{"formula": "ordered ZnS₀.₇₅Te₀.₂₅", "sg": "No. 8", "case": "ε_biax = -3% in the (001) plane", "xc": "r2SCAN meta-GGA", "volume per atom [Å³/atom]": 20.9}
{"formula": "PbSnSSe", "sg": "No. 123", "xc": "DFT-LDA", "volume per atom [Å³/atom]": 25.5}
{"formula": "Ta", "sg": "Im-3m", "xc": "r2SCAN meta-GGA", "volume per atom [Å³/atom]": 18.1, "experiment": "volume 18.01 Å³/atom (diffraction)"}
{"formula": "MoHf₂C₃", "sg": "No. 186", "case": "uniaxial strain ε = +1.5% along [11-20]", "xc": "DFT (PBEsol)", "volume per atom [Å³/atom]": 14.3}
{"formula": "β-cobalt", "xc": "DFT (PBE)", "remark": "doubtful", "volume per atom [Å³/atom]": 10.4, "experiment": "volume 11.13 Å³/atom (diffraction)"}
{"formula": "Fe3Si", "sg": "Pm-3n", "xc": "DFT (PBEsol)", "volume per atom [Å³/atom]": 11.0, "experiment": "Fe3Si (Fm-3m): volume 11.24 Å³/atom (diffraction)"}
{"formula": "yttrium phosphide (YP)", "sg": "No. 216", "xc": "PET-MAD-S 1.6 (machine-learned potential)", "volume per atom [Å³/atom]": 31.1, "experiment": "YP (Fm-3m): volume 22.57 Å³/atom (diffraction)"}
{"formula": "Pb₃S₂Te", "sg": "No. 139", "case": "uniaxial strain ε = -1.5% along [001]", "xc": "PET-OMat-S (machine-learned potential)", "volume per atom [Å³/atom]": 29.8}
{"formula": "ordered Cd₀.₆₂₅Hg₀.₃₇₅S₀.₈₇₅Se₀.₁₂₅", "sg": "No. 160", "xc": "Stillinger-Weber (force field)", "volume per atom [Å³/atom]": 25.3}
{"formula": "ordered NiSe₀.₅S₀.₅", "sg": "No. 187", "xc": "DFT-LDA", "volume per atom [Å³/atom]": 13.4}
{"formula": "HfTaCSi", "sg": "No. 160", "xc": "r2SCAN meta-GGA", "volume per atom [Å³/atom]": 14.7}
{"formula": "ordered Sn₀.₂₅Ge₀.₁₂₅Si₀.₆₂₅", "sg": "No. 8", "case": "uniaxial strain ε = +1.6% along [001]", "xc": "PET-OMat-S (machine-learned potential)", "volume per atom [Å³/atom]": 24.4}